Calculated properties

At the hybrid DFT (HSE06) level, ordered Si0.5Ge0.5 (No. 156) shows a calculated largest eigenvalue gap in the neighborhood of the Fermi level of 1.211 eV and a calculated energy of the lowest unoccupied state relative to the highest occupied state of 1.211 eV. In the lab, Si0.5Ge0.5 (alloy, amorphous) shows an optical gap of 1.43 eV (film, hydrogenated a-Si,Ge:H, about 50 at.% Ge, magnetron sputtered, Tauc plot).
At the GFN1-xTB (tight binding) level, SiC (R3m) (under +2% of biaxial strain in the (111) plane) shows a calculated largest eigenvalue gap in the neighborhood of the Fermi level of 1.894 eV and a calculated energy of the lowest unoccupied state relative to the highest occupied state of 1.894 eV. Measurements on unstrained SiC (4H, P63mc) find a band gap of 3.26 eV (below 5 K).
According to hybrid DFT (HSE06), Pb substituting for Ga in a sheet of GaSe (under +2% of biaxial strain in its plane, 1 in 18) has a calculated largest eigenvalue gap in the neighborhood of the Fermi level of 1.169 eV, a calculated energy of the lowest unoccupied state relative to the highest occupied state of 0.502 eV and a largest atomic spin magnetic moment of 0.160 μ_B.
At the PW91 level, palladium replacing titanium in rutile titanium(IV) oxide (No. 136) (25% Pd) shows a calculated largest eigenvalue gap in the neighborhood of the Fermi level of 0.305 eV and a calculated energy of the lowest unoccupied state relative to the highest occupied state of 0.305 eV. In the lab, undoped TiO2 (rutile, P42/mnm) shows a band gap of 3.0 eV (direct).
At the PBE0 level, TiMoSeTe3 (No. 156) shows a calculated largest eigenvalue gap in the neighborhood of the Fermi level of 1.063 eV and a calculated energy of the lowest unoccupied state relative to the highest occupied state of 1.063 eV.
According to HSEsol, silicon replacing boron in a sheet of BAs (boron monoarsenide) (1 in 16) (remark: doubtful: the step to a band edge, which was taken from another method's bands, may not hold here) has a calculated largest eigenvalue gap in the neighborhood of the Fermi level of 0.941 eV and a calculated energy of the lowest unoccupied state relative to the highest occupied state of 0.941 eV.
At the HSE06@PBE level, a neutral vacancy on the selenium sublattice (site 2 of 3) in Cd5ZnSe3Te3 (No. 8) (36-atom cell) shows a calculated largest eigenvalue gap in the neighborhood of the Fermi level of 1.542 eV and a calculated energy of the lowest unoccupied state relative to the highest occupied state of 1.542 eV.
At the PBE0 level, a neutral N vacancy in willemite-II Si3N4 (I-43d) (28-atom cell) shows a calculated largest eigenvalue gap in the neighborhood of the Fermi level of 2.448 eV, a calculated energy of the lowest unoccupied state relative to the highest occupied state of 0.000 eV, a total spin magnetic moment of the cell of 1 μ_B and a largest atomic spin magnetic moment of 0.096 μ_B. When undoped Si3N4 (amorphous) is measured, the band gap is 4.8 eV (photoelectron spectroscopy).
According to DFT (PBE), InGaAl2N4 (I-4) has a calculated largest eigenvalue gap in the neighborhood of the Fermi level of 1.947 eV and a calculated energy of the lowest unoccupied state relative to the highest occupied state of 1.947 eV.
At the GFN1-xTB (tight binding) level, ordered W0.75Mo0.25S2 (No. 25) (remark: doubtful: it relaxed to a cell whose proportions differ from the given one's by over 8%) shows a calculated largest eigenvalue gap in the neighborhood of the Fermi level of 1.421 eV and a calculated energy of the lowest unoccupied state relative to the highest occupied state of 1.421 eV. Experimentally, W0.75Mo0.25S2 (alloy, P63/mmc) has an optical gap of 1.9 eV (1 layer, reflectance contrast at room temperature).
According to HSE03, ordered In0.75Ga0.25N (No. 6) has a calculated largest eigenvalue gap in the neighborhood of the Fermi level of 0.893 eV and a calculated energy of the lowest unoccupied state relative to the highest occupied state of 0.893 eV.
According to HSE06@PBE, Zn3GeO4 (No. 160) has a calculated largest eigenvalue gap in the neighborhood of the Fermi level of 1.256 eV and a calculated energy of the lowest unoccupied state relative to the highest occupied state of 1.256 eV.
At the HSE06@PBE level, a neutral S vacancy (site 4 of 4) in Mg3Cd3S4Se2 (Cm) (36-atom cell) shows a calculated largest eigenvalue gap in the neighborhood of the Fermi level of 1.448 eV and a calculated energy of the lowest unoccupied state relative to the highest occupied state of 1.448 eV.
At the DFT (PBEsol) level, chalcopyrite copper gallium ditelluride (No. 122) shows a calculated largest eigenvalue gap in the neighborhood of the Fermi level of 0.357 eV and a calculated energy of the lowest unoccupied state relative to the highest occupied state of 0.357 eV. When it is measured, the band gap is 1.24 eV (chalcopyrite, direct).
According to B3LYP, Ge2SiN4 (No. 122) has a calculated largest eigenvalue gap in the neighborhood of the Fermi level of 4.289 eV and a calculated energy of the lowest unoccupied state relative to the highest occupied state of 4.289 eV.
At the DFT (LDA) level, Bi substituting for Te in Ge4SSe2Te (Pm) (1 in 4) shows a calculated largest eigenvalue gap in the neighborhood of the Fermi level of 0.267 eV and a calculated energy of the lowest unoccupied state relative to the highest occupied state of 0.000 eV.